At the r2SCAN+rVV10 level, BaInSb (Pnma) shows a volume per atom of 36.1 A^3/atom.
According to r2SCAN+U, NaV2O4 (C2/c) has a volume per atom of 11.9 A^3/atom. When it is measured, the volume is 11.58 Å³/atom (293 K, diffraction).
At the r2SCANh level, Ag16InGa7Al8S32 (I-4) shows a volume per atom of 21.5 A^3/atom.
According to r2SCAN+U, CuMg3V16O36 (P1) has a volume per atom of 11.6 A^3/atom.
At the r2SCAN+rVV10 level, Ga7AlAs8 (F-43m) shows a volume per atom of 22.5 A^3/atom.
According to r2SCAN+rVV10, Ag4Cd (I4/m) has a volume per atom of 17.4 A^3/atom.
At the r²SCAN level, ScHfNb2C4 (R3m) shows a volume per atom of 11.8 A^3/atom.
According to r²SCAN, Hf36CoSi17C18 (P-6m2) (no spin) has a volume per atom of 15.5 A^3/atom.
According to r²SCAN, calcium monoaluminate (P21/m) has a volume per atom of 10.3 A^3/atom. In the lab, CaAl2O4 (P21/c) shows a volume of 12.76 Å³/atom (diffraction).
At the r2SCAN+rVV10 level, CsV2Br6 (P-31m) shows a volume per atom of 34.6 A^3/atom.
According to r²SCAN, MgIn3Ru4O16 (P2) has a volume per atom of 11.4 A^3/atom.
According to r²SCAN, CuGa2AsTe2 (I-4m2) has a volume per atom of 25.7 A^3/atom.
According to r²SCAN, CaCu5-type LaNi5 (P6/mmm) has a volume per atom of 14.0 A^3/atom. Experiment gives it a volume of 14.42 Å³/atom (diffraction).
At the r²SCAN level, In9As8N (P1) shows a volume per atom of 26.7 A^3/atom.
According to r²SCAN, Bi3AsTe6 (Pm) (no spin) has a volume per atom of 34.9 A^3/atom.
According to r2SCAN+rVV10, SnPOF7 (Pbca) has a volume per atom of 14.4 A^3/atom.
According to r²SCAN, Sr3Ga2Si2 (Immm) has a volume per atom of 26.9 A^3/atom.
At the PBEsol level, Ta3AsTe3 (P63/m) shows a volume per atom of 23.1 A^3/atom.
At the r²SCAN level, Mg2CdSeS2 (Cmc21) shows a volume per atom of 24.6 A^3/atom.
According to r2SCAN+rVV10, SrSn3Se4 (R-3m) has a volume per atom of 28.0 A^3/atom.
According to r²SCAN, Ca5CePd6 (Amm2) has a volume per atom of 23.4 A^3/atom.
According to HSEsol, CaAl2Te4 (P4/nbm) has a volume per atom of 30.4 A^3/atom.
According to r²SCAN, Pt2Cu13 (P-1) has a volume per atom of 12.1 A^3/atom.
At the HSE06 level, AgGaAl4S8 (P-42m) shows a volume per atom of 21.9 A^3/atom.